Formula	Space group	Case	Functional	Remark	Result	measured
hexagonal WC	P-6m2	+2.4% [1-100] uniaxial strain	r²SCAN+SOC	-	mean density of states in a window of roughly ±0.2 eV centred on E_F 0.137 states/eV per atom; strain-induced change in total energy 11.69 meV/atom; uniaxial stress σ (positive in tension) 14.80 GPa	-
Rb2K2CdBi2	R-3m	+1% biaxial strain in the (10-10) plane	r²SCAN	doubtful	directionally averaged hole effective mass (harmonic mean) 1.313 mₑ	-
monoclinic Ag2CO3	-	+2% [001] uniaxial strain	DD-r²SCANH	-	computed band-gap energy 2.89 eV	unstrained Ag2CO3 (monoclinic, P21/m): band gap = 2.5 eV
cotunnite HfO2	Pnma	-1% uniaxial strain along [010]	G0W0+BSE	-	power reflection coefficient at 589 nm 16.03 %; n(589 nm) 2.336	unstrained HfO2 (phase not stated): refractive index = 2.08 (at 480 nm)
RbMg4As3	P4/mmm	-	PET-OMAD-S+D3(BJ) (machine-learned potential)	-	mean atomic volume 23.7 Å^3/atom	-
Co4SiGe	Pmn2_1	-	PBEsol	-	formation energy -0.36 eV per atom	-
C16H6Cl2N4	P2_1/c	pressure: 2 GPa	r²SCAN	-	directionally averaged hole effective mass (harmonic mean) 2.176 mₑ	-
CsMgAlP2	C2/m	in the CsCdAlP2 lattice	r²SCAN	-	mean distance to the closest neighbouring atom 2.698 Å; mean distance between the magnesium site and the 8 closest atoms 2.812 Å	-
Ti2PtSiGe	I4/m	-	PET-OMat-S (machine-learned potential)	-	mean atomic volume 15.5 Å^3/atom	-
BaAg2GeS3Se	P21	-	HSE06	-	formation energy -0.89 eV per atom	-
Rh7Ag	Fm-3m	-2.4% equibiaxial strain in (001)	vdW-DF3-opt2	-	mean density of states in a window of roughly ±0.2 eV centred on E_F 1.549 states/eV per atom; strain-induced change in total energy 18.96 meV/atom; avg. in-plane stress (+ = tension) -9.159 GPa	-
KAgCl3	R-3c	ε_biax = +1.6% in the (0001) plane, all other strains zero	LDA	-	computed band-gap energy 0.00 eV	-
MnTiCl6	R-3	-	HSE06	-	mean atomic volume 23.2 Å^3/atom	-
SnGeSi7C3	Cm	-1.5% equibiaxial strain in (001)	MGGAC	-	mean density of states in a window of roughly ±0.4 eV centred on E_F 0.143 states/eV per atom	-
Sc4BSb2	I4/mmm	-	LDA	-	mean density of states in a window of roughly ±0.2 eV centred on E_F 0.705 states/eV per atom	-
AgFeP	P4/nmm	at 1.5 GPa	HSE06	-	mean density of states in a window of roughly ±0.2 eV centred on E_F 0.167 states/eV per atom	-
KVBr6	F-43m	-	r²SCAN	-	median optical transition energy 1.290 eV	-
Pt2Pd3Cu	P4/mmm	-	r²SCAN+D3(BJ)-ATM	-	computed band-gap energy 0.00 eV	-
CoAg3Al3	R3m	-	EAM (force field)	-	Voigt–Reuss–Hill shear modulus 36.59 GPa; Hill Young's modulus E_H 98.84 GPa; second-order elastic constant C11 179.7 GPa; second-order elastic constant C12 92.07 GPa; second-order elastic constant C13 76.92 GPa; second-order elastic constant C33 150.2 GPa	-
Lu3Co2Zn	P4/mmm	in the Y3Co2Zn lattice	LDA+U	-	total magnetic moment per atom 0.00 μB/atom	-
Ba6Zn2GaIn3	Immm	-	PET-OMat-S (machine-learned potential)	-	bulk elastic modulus 23 GPa	-
SnSi8C	R3m	-	PET-OMat-S (machine-learned potential)	-	mean atomic volume 19.6 Å^3/atom	-
InAl2C	P6_3/mmc	pressure: 6 GPa	PBEsol	-	computed band-gap energy 0.00 eV	-
Ir2Sb5O12	C2/m	-	SevenNet-0 (machine-learned potential)	without LO-TO splitting	highest-frequency Γ mode without LO–TO splitting 587 cm⁻¹	-
In3GaAl2P6	C222	-	MS0	-	directionally averaged hole effective mass (harmonic mean) 0.274 mₑ	-
MgCd2Hg2Te5	I-4m2	+1% [001] uniaxial strain	PBEsol	-	mean atomic volume 34.4 Å^3/atom	-
CoPb2	C2/m	-	optB86b-vdW	-	total magnetic moment per atom 0.31 μB/atom	-
Ti4MoGa	P4/mcc	-	HSE06	-	computed band-gap energy 0.00 eV	-
SiO2	P6322	-0.8% uniaxial strain along [11-20]	SevenNet-l3i5 (machine-learned potential)	-	mean atomic volume 16.1 Å^3/atom	unstrained SiO2 (P3221): volume = 12.58 Å³/atom (298 K, diffraction)
C14H22Cl2Cu2N4O2	P-1	pressure: 2 GPa	PET-OMat-S+D3(BJ) (machine-learned potential)	-	mean atomic volume 8.5 Å^3/atom	C14H22Cl2Cu2N4O2 (P-1) at ambient pressure: volume = 9.98 Å³/atom (293 K, diffraction)
YAlC	Cmcm	-	r²SCAN	-	formation energy -0.56 eV per atom	-
Ag5Si	Amm2	-	r²SCAN	-	density 9.283 g/cm³; mean distance to the closest neighbouring atom 2.853 Å; unit-cell parameter a 4.669 Å; b lattice parameter 2.888 Å; c-axis lattice parameter 15.06 Å; mean distance between the silver site and the 12 closest atoms 2.885 Å	-